First-principles data

At the r2SCAN level, IrSi in P4/nmm shows a ΔE$_f$ of -0.5 eV atom⁻¹. Experimentally, IrSi (Pnma) has a formation enthalpy of -129 kJ/mol, or -0.667 eV per atom.
At the PBEsol level, ordered Mg$_{0.5}$Zn$_{0.5}$Se in Pna2$_1$ shows a ΔE$_f$ of -0.9 eV atom⁻¹.
According to optB86b-vdW, ordered ZnSn$_{0.5}$Ge$_{0.5}$Sb$_2$ in I-4 (remark: doubtful: it includes the strain energy of another functional's geometry) has a ΔE$_f$ of 0.0 eV atom⁻¹.
At the LDA level, La$_2$CuNiSb$_2$ in P-6m2 (remark: doubtful: it includes the strain energy of another functional's geometry) shows a ΔE$_f$ of -0.8 eV atom⁻¹.
According to OFR2, SrHfIrAl in F-43m has a ΔE$_f$ of -0.2 eV atom⁻¹.
According to PET-OMat-S (machine-learned potential), Zn2SeTe in R3m has a ΔE$_f$ of -0.6 eV atom⁻¹.
According to rSCAN, CaWF6 in Fm-3m has a ΔE$_f$ of -3.1 eV atom⁻¹.
At the r2SCAN+rVV10 level, m-GaTe (remark: doubtful: it includes the strain energy of another functional's geometry) shows a ΔE$_f$ of -0.4 eV atom⁻¹. Experimentally, it has a formation enthalpy of -78 kJ/mol (298 K, calorimetry).
At the HSE06 level, GaWCN in P3m1 (remark: doubtful: it includes the strain energy of another functional's geometry) shows a ΔE$_f$ of 0.2 eV atom⁻¹.
At the LDA level, Ti2Pt2GeSi in P-4m2 (remark: doubtful: it includes the strain energy of another functional's geometry) shows a ΔE$_f$ of -0.9 eV atom⁻¹.
According to PET-MAD-S 1.6 (machine-learned potential), TiWN in Imma has a ΔE$_f$ of -0.8 eV atom⁻¹.
According to HSE06, Cu$_2$Sn$_3$ in P-3m1 has a ΔE$_f$ of 0.1 eV atom⁻¹.